Computed values

## AuTa in P4/nmm, under uniaxial strain of +2.4% in the [100] direction, other dimensions fixed
PBEsol results
remark: without LO-TO splitting
highest Γ-point phonon frequency: 176 cm^-1

## SrSn4Se5 in Immm, -3% uniaxial strain along [010]
PBEsol results
remark: without LO-TO splitting
highest Γ-point phonon frequency: 217 cm^-1

## Ga₂InSeTe₂ in Cm, biaxial ε∥ = +3%, (001) plane
r2SCAN+D3(BJ) results
remark: without LO-TO splitting
highest Γ-point phonon frequency: 276 cm^-1

## ordered CaAuP₀.₅Sb₀.₅ in P3m1
PBEsol results
remark: without LO-TO splitting
highest Γ-point phonon frequency: 207 cm^-1

## InB3P3Sb in P3m1
HSE06 results
remark: without LO-TO splitting
highest Γ-point phonon frequency: 741 cm^-1

## As₂Co₂Zr in I4/mmm
HSE06 results
remark: without LO-TO splitting
highest Γ-point phonon frequency: 333 cm^-1

## BiNbRu in F-43m
PET-MAD-S 1.6 (machine-learned potential) results
remark: without LO-TO splitting
highest Γ-point phonon frequency: 214 cm^-1

## O₄Pb₃ in Pbam, biaxial ε∥ = +1.5%, (100) plane
PBEsol results
remark: without LO-TO splitting
highest Γ-point phonon frequency: 484 cm^-1
experimental value: unstrained O4Pb3 (minium, P42/mbc): highest zone-centre phonon 548 cm⁻¹ (powder, 295 K, micro-Raman)